revPBE run on FePd (R-3m) finished: density of electronic states g(E) within roughly 0.2 eV on either side of the Fermi level = 0.821 states/eV per atom, mean Fermi speed = 3.973 10⁵ m/s, degree of spin polarisation around E_F = -67.21 %, largest single-site spin moment (m_max) = 2.916 μB; vs experiment: FePd (CuAuI type, P4/mmm): ordered moment = 2.85 μB (for Fe)
PBE run on Ta2Ru3Co3 (Pmmm) finished: density of electronic states g(E) within roughly 0.2 eV on either side of the Fermi level = 1.110 states/eV per atom
revPBE run on dicopper selenide (Cmcm) finished: density of electronic states g(E) within roughly 0.2 eV on either side of the Fermi level = 0.055 states/eV per atom
PBEsol run on famatinite Cu3SbS4 (I-42m), +3% biaxial strain in the (100) plane finished: density of electronic states g(E) within roughly 0.2 eV on either side of the Fermi level = 0.275 states/eV per atom, strain energy per atom = 8.074 meV per atom, mean in-plane stress σ_∥ (positive = tensile) = 2.292 GPa
revPBE run on rock-salt titanium(III) nitride finished: density of electronic states g(E) within roughly 0.2 eV on either side of the Fermi level = 0.436 states/eV per atom, mean Fermi speed = 6.898 10⁵ m/s
PBEsol run on Cu6PtRh (P-6m2), +2% biaxial strain in the (10-10) plane, other dimensions held finished: density of electronic states g(E) within roughly 0.2 eV on either side of the Fermi level = 0.588 states/eV per atom
PBEsol run on CdCuInO3 (P3m1), at 5 GPa finished: density of electronic states g(E) within roughly 0.2 eV on either side of the Fermi level = 0.302 states/eV per atom
rev-vdW-DF2 run on N2VW (Pmn21), +1.5% biaxial strain in the (001) plane finished: density of electronic states g(E) within roughly 0.2 eV on either side of the Fermi level = 0.664 states/eV per atom
GFN1-xTB (tight binding) run on alpha-titanium(II) oxide, +2% biaxial strain in the (001) plane (remark: doubtful: it relaxed to a cell whose proportions differ from the given one's by over 8%) finished: density of electronic states g(E) within roughly 0.2 eV on either side of the Fermi level = 1.315 states/eV per atom, strain energy per atom = 5.656 meV per atom, mean in-plane stress σ_∥ (positive = tensile) = 3.666 GPa
r2SCAN run on CoTi (Pm-3m), -0.75% biaxial strain in the (001) plane finished: density of electronic states g(E) within roughly 0.2 eV on either side of the Fermi level = 0.607 states/eV per atom, mean Fermi speed = 4.191 10⁵ m/s, degree of spin polarisation around E_F = 64.81 %, largest single-site spin moment (m_max) = 1.347 μB, strain energy per atom = 1.794 meV per atom, mean in-plane stress σ_∥ (positive = tensile) = -2.362 GPa
PBEsol run on Cu2NiZn (P4/mmm), -0.8% biaxial strain in the (001) plane finished: density of electronic states g(E) within roughly 0.2 eV on either side of the Fermi level = 0.278 states/eV per atom, mean Fermi speed = 6.515 10⁵ m/s, strain energy per atom = 0.956 meV per atom, mean in-plane stress σ_∥ (positive = tensile) = -1.748 GPa
PBEsol run on PbTi3 (P63/mmc) finished: density of electronic states g(E) within roughly 0.2 eV on either side of the Fermi level = 1.117 states/eV per atom
LDA run on CaSbO3 (Pm-3m) finished: density of electronic states g(E) within roughly 0.2 eV on either side of the Fermi level = 0.142 states/eV per atom
optB88-vdW run on Ge2Pd3PtSi2 (Pm) finished: density of electronic states g(E) within roughly 0.2 eV on either side of the Fermi level = 0.260 states/eV per atom
LDA run on Ge2IrNi3Si2 (Pm), +2% biaxial strain in the (001) plane finished: density of electronic states g(E) within roughly 0.2 eV on either side of the Fermi level = 0.295 states/eV per atom, strain energy per atom = 8.687 meV per atom, mean in-plane stress σ_∥ (positive = tensile) = 5.137 GPa
PBE run on HfMo2Cr (P2/m), +3.38% shear strain between [010] and [100] finished: density of electronic states g(E) within roughly 0.2 eV on either side of the Fermi level = 0.846 states/eV per atom, mean Fermi speed = 4.389 10⁵ m/s
PBEsol run on L12 Fe3Pt (Pm-3m) finished: density of electronic states g(E) within roughly 0.2 eV on either side of the Fermi level = 1.158 states/eV per atom, mean Fermi speed = 3.181 10⁵ m/s, degree of spin polarisation around E_F = -36.70 %, Hill-averaged shear modulus G_H = 59.77 GPa, VRH-averaged elastic modulus E = 162.5 GPa, c11 = 225.6 GPa
PBEsol run on Au3Co3Sn2 (R-3m) finished: density of electronic states g(E) within roughly 0.2 eV on either side of the Fermi level = 0.901 states/eV per atom, degree of spin polarisation around E_F = -55.35 %, largest single-site spin moment (m_max) = 1.676 μB
PBE run on N3NbTaTi (P3m1), at 10 GPa finished: density of electronic states g(E) within roughly 0.2 eV on either side of the Fermi level = 0.401 states/eV per atom
WC run on CHfNTi (P4/mmm), -1.6% biaxial strain in the (100) plane finished: density of electronic states g(E) within roughly 0.2 eV on either side of the Fermi level = 0.301 states/eV per atom, mean Fermi speed = 6.570 10⁵ m/s
r2SCAN run on NiPt (R-3m) finished: density of electronic states g(E) within roughly 0.2 eV on either side of the Fermi level = 0.657 states/eV per atom, mean Fermi speed = 5.460 10⁵ m/s, degree of spin polarisation around E_F = -48.88 %, largest single-site spin moment (m_max) = 0.924 μB; vs experiment: Ni0.5Pt0.5 (alloy, Fm-3m): ordered moment = 0.28 μB (for Ni, magnetic diffuse neutron scattering)
r2SCAN run on MoO6S (P4/mmm) (remark: doubtful) finished: density of electronic states g(E) within roughly 0.2 eV on either side of the Fermi level = 0.113 states/eV per atom
PBE run on Ca2Cl3PSn (P4/mmm) (remark: doubtful: the k-mesh, or the interpolation on it, may be too coarse) finished: density of electronic states g(E) within roughly 0.2 eV on either side of the Fermi level = 0.117 states/eV per atom
LDA run on CuH2Zn (P4/mmm) finished: density of electronic states g(E) within roughly 0.2 eV on either side of the Fermi level = 0.237 states/eV per atom, mean Fermi speed = 9.282 10⁵ m/s
PBE run on TaS2, sheet, +0.75% biaxial strain in its plane finished: density of electronic states g(E) within roughly 0.2 eV on either side of the Fermi level = 0.744 states/eV per atom, strain energy per atom = 1.886 meV per atom, mean in-plane 2D stress (positive = tensile) = 1.176 N/m
PBE run on Cl2F4K2Re (P4/mmm), at 1.5 GPa (remark: doubtful) finished: density of electronic states g(E) within roughly 0.2 eV on either side of the Fermi level = 0.413 states/eV per atom
r2SCAN run on CdInLi2 (Fm-3m), at 2 GPa finished: density of electronic states g(E) within roughly 0.2 eV on either side of the Fermi level = 0.255 states/eV per atom
WC run on HfN4Ta2Zr (Cmmm), at 3 GPa finished: density of electronic states g(E) within roughly 0.2 eV on either side of the Fermi level = 0.369 states/eV per atom
revPBE run on Al2CNZr4 (P-3m1) finished: density of electronic states g(E) within roughly 0.2 eV on either side of the Fermi level = 0.364 states/eV per atom
r2SCAN run on H2S6TaV (R3) finished: density of electronic states g(E) within roughly 0.2 eV on either side of the Fermi level = 0.275 states/eV per atom
LDA run on AgAuPt2 (P2/m), +3.6% shear strain between [010] and [001] finished: density of electronic states g(E) within roughly 0.2 eV on either side of the Fermi level = 0.476 states/eV per atom, strain energy per atom = 3.292 meV per atom, shear stress τ = 1.864 GPa
PBE run on body-centered cubic strontium, +1.6% biaxial strain in the (001) plane, other dimensions held finished: density of electronic states g(E) within roughly 0.2 eV on either side of the Fermi level = 1.211 states/eV per atom